Simulation summary

Within RPBE, aluminum substituting for silicon (AlSi) (next to 1 Ge and 3 Si) in GeSi3 [P3m1, no. 156] (1 in 27) (remark: doubtful) is found to have a substitution energy of 0.43 eV.
Within rev-vdW-DF2, LaSnPb2 [P4/mmm, no. 123] is found to have a bulk modulus of 48 GPa.
Within DFT-PBE, the (100) surface of Co3Pd [Imm2] (6.4 Å film) is found to have a magnetic moment of 1.47 μB per atom.
Within DFT-PBE, a two-dimensional crystal of Ta2Sn2Se3S5 is found to have a density of states within about 0.4 eV of the Fermi level of 0.316 states/eV per atom.
A neutral carbon vacancy (VC) (site 2 of 6) in TaSiC2 [P3m1, no. 156] (36-atom cell, from the pure elements) was studied in DFT-PBE (remark: doubtful: it includes the strain energy of another functional's geometry), where its formation energy equals 0.46 eV.
The (11-20) surface of Al2CTe [R3m] (7.3 Å film) was studied in DFT-PBEsol, where its electron affinity equals 3.94 eV.
A neutral Al vacancy (6-fold site) in Sc2InAl2N5 [Cm] (30-atom cell, from the pure elements) was studied in DFT-r2SCAN (remark: doubtful: it includes the strain energy of another functional's geometry), where its formation energy equals 7.74 eV.
The (11-20) surface of HfZrC2 [P-6m2] (5.0 Å film) was studied in PW91 (remark: doubtful), where its density of states within about 0.2 eV of the Fermi level equals 0.536 states/eV per atom.
Within PET-OMat-S (machine-learned potential), MnP-type NiSi [Pnma, no. 62] is found to have a volume of 12.1 Å³ per atom. When NiSi (Pnma) is measured, the volume is 12.09 Å³/atom (diffraction).
a (100)-oriented K5Sr2As3 surface [I4/mmm, no. 139] (10.8 Å film) was studied in DFT-PBEsol, where its electron affinity equals 2.37 eV.
a (001)-oriented FeB-type TiSi surface (7.4 Å film) was studied in DFT-PBEsol, where its density of states within about 0.2 eV of the Fermi level equals 1.034 states/eV per atom.
a (110)-oriented Ni3Al4 surface [C2/m, no. 12] (7.2 Å film) was studied in DFT-PBEsol, where its mean distance to the nearest neighbour equals 2.359 Å, its distance between the film's outermost nuclei equals 5.507 Å and its shortest distance between two atoms equals 2.340 Å.
Within DFT-PBE, FeCoPtNi [Pmmm] is found to have a density of states within about 0.4 eV of the Fermi level of 0.766 states/eV per atom, a spin polarisation near the Fermi level of -46.02 % and a largest spin moment on one atom of 2.936 μB.
Within DFT-PBE, a (10-10)-oriented LiMg2 surface [R32, no. 155] (4.7 Å film) (remark: doubtful) is found to have a density of states within about 0.2 eV of the Fermi level of 0.473 states/eV per atom.
Within DFT-PBE, a (100)-oriented ZrGa3 surface [I4/mmm, no. 139] (7.7 Å film) (remark: doubtful: the cell isn't fully relaxed) is found to have a work function of 4.22 eV.
Within DFT-r2SCAN, W2Ta2SeSTe6 [Pm, no. 6] (remark: doubtful: it includes the strain energy of another functional's geometry) is found to have an energy of mixing from WTaSeTe3 and WTaSTe3 in the Pm structure of 2.032 meV/atom.